Computed values

[r2SCAN+rVV10] Ca2CoTeO6 [P21/c]: maximum atom-resolved spin moment = 2.631 μ_B; vs observed: ordered moment = 2.37 μB (for Co, 2.2 K, neutron powder diffraction)
[GGA-PBEsol] Sc4AsTe3 [I4/mmm] (remark: without LO-TO splitting): highest optical phonon frequency at Γ = 261 cm^-1
[optB88-vdW] Zr3TaS8 [R-3m], neutral C_i center, 24-atom supercell: electronic DOS in a window of about ±0.4 eV centered on the Fermi energy = 0.280 states/eV per atom
[r²SCAN] Ti4GaN2 [Cmcm], Cd_Ga center, site fraction 1/6: electronic DOS in a window of about ±0.4 eV centered on the Fermi energy = 0.446 states/eV per atom
[SevenNet-l3i5 (machine-learned potential)] V2MnPd6 [C2/m]: heat of formation = -0.21 eV atom⁻¹
[r²SCAN] (10-10) Mg4Au3In surface [R-3m], t_film = 6.8 Å (remark: doubtful: the cells may differ in a second way, such as a distortion that only some of them made, so their differences needn't come from the stated change): E_surf = 0.85 J m-2
[HSE] AlGa3S4Se2 [Cm] (remark: doubtful: it includes the strain energy of another functional's geometry): mixing enthalpy with respect to I41md Ga2S2Se and I41md Al2S2Se = 1.037 meV atom⁻¹
[PBEsol+DMFT] Ba3Nb2TiO9 [P-3m1]: largest paramagnetic-state d-shell local moment at long times = 0.186 μ_B, maximum equal-time d-shell moment = 1.459 μ_B
[GGA-PBEsol] SrYGa [P4/nmm], neutral V_Sr center, relative to the pure elements, supercell of 24 atoms: formation enthalpy = 2.23 eV
[PET-OMAD-S (machine-learned potential)] Sr3Rh4Zn2 [C2/m] (remark: without LO-TO splitting): highest optical phonon frequency at Γ = 256 cm^-1
[HSE] (10-11) Pt2Au3 surface [R-3m], t_film = 9.8 Å: calculated bandgap = 0.00 eV
[HSE] Ca3Pt4Zn7 [P-1], La substituting for Ca (18-fold site), 1 in 6: electronic DOS in a window of about ±0.4 eV centered on the Fermi energy = 0.336 states/eV per atom
[HSE] In2PBi [I-42d], (110) surface, 6.7 Å film: calculated bandgap = 0.68 eV
[r²SCAN] Ag2SnS2Te [Cmc21]: calculated direct band gap = 0.533 eV
[PET-MAD-S 1.6 (machine-learned potential)] (110) RuPt3 surface [P4/mmm], t_film = 9.7 Å: E_surf = 2.22 J m-2
[HSE] Ca2Pt5P2 [P4/mmm], Hf_Ca center (16-fold site), site fraction 1/8: electronic DOS in a window of about ±0.4 eV centered on the Fermi energy = 0.207 states/eV per atom